When SrTiN2 [P4/nmm] is calculated with r²SCAN, the calculated energy gap is 1.18 eV. Experiment gives SrTiN2 (P4/nmm) a band gap of 1.63 eV (polycrystal, optical absorption edge).
When zinc diarsenide (ZnAs2) [P2_1/c] is calculated with HSE06, the calculated energy gap is 0.92 eV. In experiments on it, the band gap is 1.05 eV (monoclinic, exciton optical spectroscopy).
We ran HSE06 on RhPSe [P2_13] and found that its calculated energy gap is 1.86 eV.
When dihafnium silicide (Hf2Si) [I4/mcm] is calculated with PBEsol, the calculated energy gap is 0.00 eV.
When delta-NiIn is calculated with r²SCAN, the calculated energy gap is 0.00 eV.
We ran TASK on SrCaSn [Pnma] and found that its calculated energy gap is 1.12 eV.
We ran an optimally tuned hybrid with spin-orbit coupling on LiNbO3-type magnesium metastannate and found that its calculated energy gap is 5.07 eV. When MgSnO3 (phase not stated) is measured, the optical gap is 3.38 eV (film, direct allowed, spray-deposited from 1:1 Mg:Sn solution, annealed at 500 C, Tauc plot).
We ran DD-RSH-CAM with spin-orbit coupling on raspite (lead tungstate) [P2_1/c] and found that its calculated energy gap is 4.58 eV. In experiments on it, the optical gap is 3.75 eV (6 K, exciton band from reflectance with Kramers-Kronig analysis).
When cobalt blue (CoAl2O4) is calculated with HSE06, the calculated energy gap is 5.09 eV. Experiment gives CoAl2O4 (Fd-3m) a band gap of 3.9 eV (powder, nanostructure, diffuse reflectance).
We ran G0W0 with spin-orbit coupling on TlLaTe2 [R-3m] and found that its calculated energy gap is 1.43 eV.
We ran HSE06 on ordered Mg0.125Zn0.875O [P3m1] and found that its calculated energy gap is 2.84 eV.
We ran HSE06 on MgScAlO4 [R3m] and found that its calculated energy gap is 6.11 eV.